Q: What does PBE0@PBE give for a V_C^0 center (next to 3 Hf and 1 Si) in HfSiC2 (No. 160) (simulation box of 28 atoms)?
A: The calculated highest occupied to lowest unoccupied eigenvalue gap is 1.264 eV.

Task: estimate the GGA-PBEsol result for the (001) surface plane of anticotunnite Na2S (slab thickness = 16.6 Å).
Answer: EA 2.0 eV

Task: estimate the r²SCAN result for the (001) surface plane of Ag (No. 225) (slab thickness = 12.2 Å).
Answer: surface formation energy 1.0 J m⁻²
As measured, Ag (Fm-3m) has a mean surface energy of 1.13 J/m² (solid-vapor).

Task: estimate the PBE+D4 result for MgZnCd4O6 (P3m1) (remark: doubtful: it includes the strain energy of another functional's geometry).
Answer: energy of mixing ΔE_mix (reference states: MgZn5O6 and MgCd5O6, both in space group P3m1) 20.38 meV atom⁻¹

Task: estimate the SCAN result for a two-dimensional structure of 24H-CdI2 (No. 156) (thickness of 3 layers).
Answer: calculated minimum direct band gap 2.888 eV
Experiment gives CdI2 (P63mc) a smallest direct gap of 3.8 eV (at an unstated temperature, by optical reflectivity, on a single crystal).

Q: What does r²SCAN give for MgV2O6 (No. 12)?
A: The shortest interatomic contact is 1.635 Å.

Q: What does GGA-PBE give for YTaO4 (No. 4)?
A: The lattice constant a is 5.194 Å, the lattice parameter b is 5.214 Å, the c-axis length is 5.422 Å, the volumetric mass density is 7.621 g/cm^3, the ⟨d_NN⟩ is 2.040 Å and the lattice angle β of the conventional cell is 97.80 °.
Experimentally, YTaO4 (phase not stated) has a density of 7.5 g/cm³ (Nb-activated phosphor).

Task: estimate the MACE-MPA-0 (machine-learned potential) result for Na4ZnCdS4 (No. 23).
Answer: B_0 27 GPa

Task: estimate the GGA-PBEsol result for a two-dimensional structure of NbW3S4Se4.
Answer: heat of formation -0.8 eV/atom

Q: What does PET-OMat-S (machine-learned potential) give for a Mo_Te^0 center (site 4 of 4) in WMo3Te8 (No. 187) (pure-element reservoirs, 36-atom supercell) (remark: doubtful: it includes the strain energy of another functional's geometry)?
A: The E_f is 4.0 eV.

Q: What does r²SCAN give for the (010) surface plane of TaNbAsP (No. 44) (slab thickness = 3.4 Å)?
A: The IP is 5.0 eV.

Task: estimate the optB88-vdW result for a two-dimensional structure of WMoS4 (No. 51) (thickness of 3 layers).
Answer: EA 4.5 eV

Task: estimate the GGA-PBE result for a V_Co^0 center (4-fold site) in Co3O4 (No. 141) (28-atom host supercell, Co-rich regime) (remark: doubtful: the cells may be in different spin or electronic states, so their differences needn't come from the stated change).
Answer: E_f -1.6 eV

Task: estimate the HSE06@PBE result for a two-dimensional structure of ZrPCl (No. 156) (1 layer thick).
Answer: calculated E_g 2.9 eV

Q: What does DFT-LDA give for a two-dimensional structure of HfSSe (No. 156) (thickness of 2 layers) (remark: doubtful)?
A: The IP is 5.7 eV.

Task: estimate the GGA-PBEsol result for Na4PdAu3Pb4 (No. 21).
Answer: density of states within about 0.4 eV of the Fermi energy 0.311 states/eV per atom and energy of mixing ΔE_mix (reference states: NaAuPb and NaPdPb, both in space group Fmmm) -7.066 meV atom⁻¹

Q: What does GGA-PBE give for Al2InB3N6 (Cm)?
A: The m_e* is 0.43 m_0.

Q: What does r²SCAN give for Ga5InAs6 (No. 156)?
A: The lattice constant a is 4.059 Å and the c-axis length is 19.92 Å.

Task: estimate the vdW-DF-cx result for Sn3GeO8 (No. 71) (remark: doubtful: it includes the strain energy of another functional's geometry).
Answer: energy of mixing ΔE_mix (reference states: SnO2 and GeO2, both in space group P42/mnm) 27.27 meV atom⁻¹

Task: estimate the DFT-LDA result for the (100) surface plane of ZrTiSi2 (No. 31) (slab thickness = 3.7 Å).
Answer: density of states within about 0.2 eV of the Fermi energy 0.766 states/eV per atom

Q: What does GGA-PBE give for ZnSiN2 (P3m1) (remark: doubtful)?
A: The relative permittivity ε_r (electronic contribution, averaged over directions) is 6.132.

Task: estimate the DFT-LDA result for a Co_Si^0 center (4-fold site) in CoNiSi4 (No. 166) (pure-element reservoirs, 24-atom supercell) (remark: doubtful: it includes the strain energy of another functional's geometry).
Answer: E_f 1.3 eV

Task: estimate the GGA-PBE result for the (010) surface of TaW (Cmmm) (13.7 Å film).
Answer: density of states within about 0.2 eV of the Fermi energy 0.827 states/eV per atom

Task: estimate the GGA-PBE result for a Ti_Al^0 center (next to 8 Al, 3 Nb and 1 Ti) in TiNbAl6 (No. 12) (pure-element reservoirs, 24-atom supercell) (remark: doubtful: it includes the strain energy of another functional's geometry).
Answer: E_f 0.9 eV

Task: estimate the DFT-LDA result for a (100) film of Pt2Pd3 (about 8 Å thick ({211} on the underlying cubic axes)).
Answer: electron work function 5.4 eV

Task: estimate the GGA-PBE result for Co3Pt2Cu3 (No. 115).
Answer: density of states within about 0.4 eV of the Fermi energy 1.040 states/eV per atom, spin polarization P close to the Fermi level -66.02 % and highest spin moment of any atom 1.848 μB

Task: estimate the r2SCAN+rVV10 result for Fe5Rh2Pd3 (No. 123).
Answer: calculated E_g 0.0 eV

Q: What does GGA-PBE give for SnGe2SeTe2 (No. 156)?
A: The m_e* is 0.32 m_0.

Q: What does GGA-PBE give for HfMoN2 (P-6m2)?
A: The density of states within about 0.2 eV of the Fermi energy is 0.273 states/eV per atom and the mean Fermi velocity ⟨v_F⟩ is 2.280 10⁵ m/s.

Task: estimate the r²SCAN result for a V_N^0 center in zinc-blende GaN (simulation box of 32 atoms).
Answer: average nearest-neighbor outward relaxation at the defect site -0.047 Å and greatest distance moved by any host atom 0.047 Å

Task: estimate the GGA-PBEsol result for Al4PSbAs2 (No. 6).
Answer: hole conductivity effective mass (directional harmonic mean) 0.355 m_0, VRH shear modulus G 37.47 GPa, Hill Young's modulus E_H 95.31 GPa, maximum zone-centre phonon frequency ω_max of the modelled cell 399.6 cm-1, energy of mixing ΔE_mix (reference states: Al4PAs3 and Al4PSb3, both in space group Pmm2) 16.37 meV atom⁻¹ and Poisson's ratio from the Hill-averaged bulk and shear moduli 0.272

Q: What does r2SCAN+D3(BJ) give for a two-dimensional structure of Hf3SSe5 (No. 146) (thickness of 2 layers)?
A: The ⟨d_NN⟩ is 2.605 Å, the thickness between the outermost atoms is 9.326 Å and the average interlayer spacing is 6.193 Å.